First-principles data

formula, symmetry, method, remark, result, experiment
Ba2LaRuO6, P-1, TASK, not the ground state, maximum spin magnetic moment on a single atom 2.187 μ_B, "ordered moment = 1.96 μB (powder, for Ru, neutron diffraction)"
Zr6C3O2, C2/m, SCAN+rVV10, -, calculated bandgap energy 0.0 eV, -